{"compound": "AlBiSe3", "space_group": "Ama2, no. 40", "method": "r2SCAN+rVV10", "calculated density [g/cm^3]": 5.38, "energy relative to the most stable decomposition products [meV/atom]": 32, "atomisation energy per atom [eV per atom]": 3.56}
{"compound": "IrSmSr", "space_group": "Pnma, no. 62", "method": "r2SCAN", "calculated density [g/cm^3]": 8.58, "energy relative to the most stable decomposition products [meV/atom]": 32, "DOS at EF [per eV per atom]": 0.32}
{"compound": "CaCoO2", "space_group": "Fd-3m, no. 227", "method": "r2SCAN", "formation enthalpy [eV per atom]": -2.08}
{"compound": "A15 Nb3Ge", "space_group": "Pm-3n", "method": "PBE", "B0 [GPa]": 174}
{"compound": "LaMgTl", "space_group": "P6_3mc, no. 186", "method": "PBE", "calculated density [g/cm^3]": 7.00, "energy relative to the most stable decomposition products [meV/atom]": 27, "atomisation energy per atom [eV per atom]": 2.93, "DOS at EF [per eV per atom]": 0.17}
{"compound": "Al(OH)2F·2H2O", "space_group": "Pnnm, no. 58", "method": "r2SCAN+rVV10", "calculated density [g/cm^3]": 2.15, "energy relative to the most stable decomposition products [meV/atom]": 15, "atomisation energy per atom [eV per atom]": 4.21}
{"compound": "Li6Zn4O7", "space_group": "R3", "method": "r2SCAN", "magnetic moment per atom [μB per atom]": 0.00}
{"compound": "Ca3O8V2", "space_group": "R-3m, no. 166", "method": "r2SCAN", "cell volume per atom [Å^3/atom]": 12.8}
{"compound": "BCoTi", "space_group": "Pnma, no. 62", "method": "PBE", "calculated density [g/cm^3]": 6.28, "energy relative to the most stable decomposition products [meV/atom]": 48, "atomisation energy per atom [eV per atom]": 6.18, "DOS at EF [per eV per atom]": 0.67}
{"compound": "Mg2O7Si2Sr", "space_group": "Cmcm, no. 63", "method": "HSE06", "calculated E_gap [eV]": 6.01}
{"compound": "AgAlBe3Te5", "space_group": "P1, no. 1", "method": "HSE06", "cell volume per atom [Å^3/atom]": 25.4}
{"compound": "Cl3CsNi", "space_group": "P6_3/mmc, no. 194", "method": "r2SCAN+U", "magnetic moment per atom [μB per atom]": 0.00}
{"compound": "Cl6IP", "space_group": "P-42_1m, no. 113", "method": "diffusion Monte Carlo on cohesion (with LDA's fixed nodes, against r2SCAN+rVV10)", "DMC correction to E_coh [eV per atom]": -0.19}
{"compound": "BeF2", "space_group": "I-4m2", "observed": "BeF2 (phase not stated): refractive index = 1.328 (at 589 nm)", "method": "r2SCAN, of the electrons alone", "optical index n": 1.202, "birefringence": 0.003}
{"compound": "PbRh2Y", "space_group": "Fm-3m, no. 225", "method": "PBEsol", "formation enthalpy [eV per atom]": -0.53}
{"compound": "Li3GdSb2", "space_group": "P-3m1", "method": "r2SCAN", "cell volume per atom [Å^3/atom]": 21.6}
{"compound": "KNbSe2", "space_group": "P6_3/mmc, no. 194", "observed": "volume = 22.34 Å³/atom (diffraction)", "method": "r2SCAN+rVV10", "cell volume per atom [Å^3/atom]": 22.5}
{"compound": "MoReFeB2", "space_group": "Cmmm", "method": "r2SCAN", "site magnetic moment (max.) [μB]": 2.65, "saturation magnetic polarisation Js [T]": 0.00, "unsigned degree of spin polarisation at EF [%]": 0.0, "energy of the lowest non-ferromagnetic order relative to the ferromagnetic state [meV per magnetic atom]": -132.8}
{"compound": "B4V", "space_group": "Pnnm, no. 58", "method": "r2SCAN", "cell volume per atom [Å^3/atom]": 7.8}
{"compound": "Al2Se3", "space_group": "Cc, no. 9", "observed": "band gap = 3.1 eV", "method": "HSEsol", "calculated E_gap [eV]": 2.86}
{"compound": "BeBr6CrCs2", "space_group": "P2_1/m, no. 11", "method": "r2SCAN+rVV10", "cell volume per atom [Å^3/atom]": 33.8}
{"compound": "Fe13SbZr6", "space_group": "I4/mcm, no. 140", "method": "r2SCAN", "calculated density [g/cm^3]": 7.21, "energy relative to the most stable decomposition products [meV/atom]": 136, "atomisation energy per atom [eV per atom]": 4.97, "DOS at EF [per eV per atom]": 0.63}
{"compound": "F5FeK", "space_group": "C2/c, no. 15", "method": "r2SCAN+U", "calculated density [g/cm^3]": 3.10, "energy relative to the most stable decomposition products [meV/atom]": -6}
{"compound": "Co2Fe2O11Sr5", "space_group": "C2/m, no. 12", "method": "r2SCAN+U", "cell volume per atom [Å^3/atom]": 13.4}